Computed values

In$_{5}$GaP$_{6}$ [#6]; PBEsol+D3(BJ); theoretical band gap 0.73 eV
ZnIn2S4 [P63mc], sheet, 1 layer; r2SCAN+D3(BJ)-ATM; theoretical band gap 0.00 eV [measured: ZnIn2S4 (hexagonal layered, P63mc): band gap = 2.88 eV (few layers, 20 layers, optical absorption)]
SnF$_{2}$ (tin difluoride) [#225], (111) surface plane, t$_{film}$ = 10.0 Å; HSE06@PBE; theoretical band gap 4.14 eV
GaInO3 [R-3], (0001) surface, 18.8 Å film; PBE; theoretical band gap 1.78 eV [measured: bulk GaInO3 (β-Ga2O3 type, C2/m): band gap = 3.3 eV (approximate)]
In2GeSiO7 [Cm]; HSE06; theoretical band gap 4.29 eV
rutile TiO2 [P42/mnm], (001) surface, 7.4 Å film; HSEsol; theoretical band gap 3.01 eV [measured: bulk TiO2 (rutile, P42/mnm): band gap = 3.02 eV]
ordered CuI$_{0.5}$Br$_{0.5}$ [#115]; PBEsol; theoretical band gap 0.72 eV
(110) chalcopyrite CGSe surface [#122], t$_{film}$ = 4.0 Å; r2SCAN+D3(BJ); theoretical band gap 2.31 eV [measured: bulk CuGaSe2 (I-42d): band gap = 1.68 eV (bulk)]
rutile tin(IV) oxide; PBE (remark: doubtful); theoretical band gap 0.79 eV [measured: band gap = 3.7 eV (rutile, 0 K)]
GaSb (gallium(III) antimonide), (110) surface plane, t$_{film}$ = 6.6 Å; PBE (remark: doubtful: the gap is so narrow that the bands may be crossed or inverted); theoretical band gap 0.12 eV [measured: bulk GaSb (F-43m): band gap = 0.67 eV (direct)]
ZnPS$_{3}$ [#12]; r2SCAN+D3(BJ); theoretical band gap 2.59 eV [measured: optical gap = 3.4 eV]
(001) MnP-type vanadium monoarsenide surface, t$_{film}$ = 9.4 Å; PBEsol; theoretical band gap 0.00 eV [measured: bulk VAs (Pnma): band gap = 0 eV (metallic, no gap)]
GeC [R-3m]; PBE; theoretical band gap 0.50 eV
monoclinic gallia; HSE06@PBE; theoretical band gap 3.65 eV [measured: band gap = 4.6 eV (beta, monoclinic, powder, 300 K, diffuse reflectance)]
NaSi2N3 [Cmc21]; LDA; theoretical band gap 4.24 eV
ordered AlP$_{0.2}$As$_{0.8}$ [#160]; HSE06; theoretical band gap 2.11 eV
(111) fluorite cadmium difluoride surface [#225], t$_{film}$ = 12.7 Å; PBEsol; theoretical band gap 2.87 eV [measured: bulk CdF2 (cubic fluorite, Fm-3m): band gap = 8.0 eV]
WMoS$_{2}$Se$_{2}$ [#6], atomically thin sheet, 2 monolayers; rev-vdW-DF2; theoretical band gap 0.86 eV [measured: WMoS2Se2 (alloy, P63/mmc): optical gap = 1.74 eV (nanostructure, UV-Vis absorbance)]
(11$\bar{2}$0) WC-type niobium(III) nitride surface, t$_{film}$ = 13.2 Å; PBEsol; theoretical band gap 0.00 eV [measured: bulk NbN (phase not stated): band gap = 0 eV (a metal, no gap)]
NbSbO$_{5}$ [#9]; PBE0; theoretical band gap 4.37 eV
ZrNbN2 [P-6m2], (11-20) surface, 6.1 Å film; r2SCAN; theoretical band gap 0.00 eV
CoPI [#29], atomically thin sheet, 1 monolayer; rev-vdW-DF2; theoretical band gap 0.00 eV
(11$\bar{2}$0) PdNiGe surface [#156], t$_{film}$ = 4.1 Å; PBE; theoretical band gap 0.00 eV
CsRb3Cl4 [Pm-3m]; PW91; theoretical band gap 4.85 eV